When AlB2-type magnesium diboride [No. 191] is calculated with r2SCAN, the volume is 9.5 Å³ per atom. As measured, it has a volume of 9.68 Å³/atom (diffraction).
We ran PET-OMat-S (machine-learned potential) on Au3NbS2Se2 [Cmm2] and found that its volume is 28.0 Å³ per atom.